{"formula": "CsRbLi4P2", "sg": "Pmm2, no. 25", "xc": "MVS", "remark": "doubtful", "hole mass (harmonic mean over directions) [m_e]": 0.592}
{"formula": "RbHgScF6", "sg": "P312", "case": "-1.2% uniaxial strain along [11-20]", "xc": "DFT (r2SCAN)", "calculated band gap [eV]": 4.01}
{"formula": "ordered MgSe0.5Te0.5", "sg": "P3m1, no. 156", "case": "-1% (0001) biaxial strain", "xc": "hybrid DFT (HSE06)", "calculated smallest direct gap [eV]": 2.595}
{"formula": "MgCdSn2P2As2", "sg": "P1", "case": "-1.5% uniaxial strain along [100]", "xc": "hybrid DFT (HSE06)", "calculated smallest direct gap [eV]": 1.252, "energy relative to the unstrained cell [meV/atom]": 0.938, "uniaxial stress, positive in tension [GPa]": -0.740}
{"formula": "Ti3Si4C7", "sg": "R3m, no. 160", "xc": "MACE-MPA-0 (machine-learned potential)", "volume [Å³ per atom]": 11.7}
{"formula": "LiYSe2", "sg": "P-3m1, no. 164", "xc": "DFT (r2SCAN)", "formation energy [eV per atom]": -1.95}
{"formula": "W2IrPt", "sg": "P4/mmm", "xc": "r2SCAN+SOC", "formation energy [eV per atom]": -0.23}
{"formula": "Sr2ThLi2S5", "sg": "C2/m, no. 12", "xc": "DFT (PBEsol)", "formation energy [eV per atom]": -1.90}
{"formula": "VZrTa2Ge2", "sg": "I4mm, no. 107", "xc": "PET-MAD-S 1.6 (machine-learned potential)", "elastic constant C11 [GPa]": 169.2, "elastic constant C12 [GPa]": 174.4, "elastic constant C13 [GPa]": 82.63, "elastic constant C33 [GPa]": 325.3, "elastic constant C44 [GPa]": 57.42}
{"formula": "PbBi2ZrO6", "sg": "R3", "xc": "DFT (r2SCAN)", "formation energy [eV per atom]": -1.91}
{"formula": "CaPt3B", "sg": "P4mm, no. 99", "xc": "DFT (PBEsol)", "volume [Å³ per atom]": 15.4}
{"formula": "MoGeO2", "sg": "R-3m", "case": "-3% uniaxial strain along [11-20], other dimensions held", "xc": "SevenNet-0 (machine-learned potential)", "lowest optical phonon at the zone centre (negative if imaginary) [cm⁻¹]": 67.30}
{"formula": "Au2CrO2", "sg": "P-3m1, no. 164", "case": "+0.5% (0001) biaxial strain", "xc": "DFT (r2SCAN)", "strain normal to the (0001) plane [%]": -0.350}
{"formula": "CaRh2TlGe", "sg": "I4mm, no. 107", "case": "at a pressure of 5 GPa", "xc": "r2SCAN+rVV10+SOC", "volume [Å³ per atom]": 18.9}
{"formula": "VMoP2", "sg": "Pmm2", "case": "3 + 3 superlattice", "xc": "DFT (r2SCAN)", "calculated band gap [eV]": 0.00}
{"formula": "Co2NiAl", "sg": "P4/mmm, no. 123", "case": "at a pressure of 12 GPa", "xc": "DFT (LDA)", "net magnetic moment [μB per atom]": 0.52}
{"formula": "GaAl5N6", "sg": "P3m1, no. 156", "xc": "DFT (PBEsol)", "calculated smallest direct gap [eV]": 3.169}
{"formula": "Mg3Zn4S5Se2", "sg": "R3m", "case": "+1.2% shear strain between [0001] and [11-20]", "xc": "DFT (PBEsol)", "energy relative to the unstrained cell [meV/atom]": 0.160, "shear stress [GPa]": 0.201}
{"formula": "CdGa4Sb4Se", "sg": "R3m, no. 160", "xc": "DFT (r2SCAN)", "lattice constant a [Å]": 4.333, "lattice constant c [Å]": 53.23, "density [g/cm³]": 5.509, "mean distance to the nearest neighbour [Å]": 2.616}
{"formula": "TaNb5Cd3Ag", "sg": "Amm2, no. 38", "xc": "PET-MAD-S 1.6 (machine-learned potential)", "transverse speed of sound in a polycrystal [km/s]": 2.175, "elastic Debye temperature [K]": 273.6}
{"formula": "NbPd2P2", "sg": "P-3m1, no. 164", "xc": "DFT (PBEsol)", "volume [Å³ per atom]": 15.4}
{"formula": "B2 RuAl", "sg": "Pm-3m", "case": "+1.5% shear strain between [001] and [110]", "xc": "DFT (PBEsol)", "density of states within about 0.2 eV of the Fermi level [states/eV per atom]": 0.779, "mean Fermi velocity [10⁵ m/s]": 5.651, "energy relative to the unstrained cell [meV/atom]": 1.269, "shear stress [GPa]": 2.067}
{"formula": "Ruddlesden-Popper Ba2SnO4", "case": "-0.8% (001) biaxial strain", "experiment": "unstrained Ba2SnO4 (I4/mmm): volume 16.17 Å³/atom (diffraction)", "xc": "rigid-ion Morse (force field)", "volume [Å³ per atom]": 16.2}
{"formula": "Lu2PdAg", "sg": "P4/mmm, no. 123", "xc": "DFT (r2SCAN)", "lattice constant a [Å]": 3.464, "lattice constant c [Å]": 7.008, "density [g/cm³]": 11.14, "mean distance to the nearest neighbour [Å]": 2.991, "shortest distance from Pd to its first shell of neighbours [Å]": 2.970, "longest distance from Pd to its first shell of neighbours [Å]": 2.970}
{"formula": "TaCo2Al2", "sg": "Fmmm", "xc": "DFT (PBEsol)", "volume [Å³ per atom]": 13.2}
{"formula": "Nb3CuAg", "sg": "I4mm, no. 107", "xc": "MS1", "density of states within about 0.4 eV of the Fermi level [states/eV per atom]": 0.598}
{"formula": "Hf3TaBi2P2", "sg": "P3m1, no. 156", "xc": "DFT (PBEsol)", "lowest optical phonon at the zone centre (negative if imaginary) [cm⁻¹]": 68.02}
{"formula": "SrTiN2", "sg": "R-3m, no. 166", "xc": "DFT (LDA)", "lowest optical phonon at the zone centre (negative if imaginary) [cm⁻¹]": -92.64}
{"formula": "Fe4Al3", "sg": "I4/mmm", "xc": "MS-PBEl", "remark": "doubtful: it includes the strain energy of another functional's geometry", "formation energy [eV per atom]": -0.23}
{"formula": "BeCdZn2Te4", "sg": "R3m, no. 160", "xc": "MACE-MPA-0 (machine-learned potential)", "lowest optical phonon at the zone centre (negative if imaginary) [cm⁻¹]": 26.93}
{"formula": "Nb2Al3", "sg": "Fdd2", "xc": "DFT (PBEsol)", "resistivity at 300 K [μΩ cm]": 63.8}
{"formula": "La2GaTe", "sg": "P4/mmm, no. 123", "xc": "r2SCAN+rVV10", "density of states within about 0.2 eV of the Fermi level [states/eV per atom]": 0.802, "mean Fermi velocity [10⁵ m/s]": 3.481}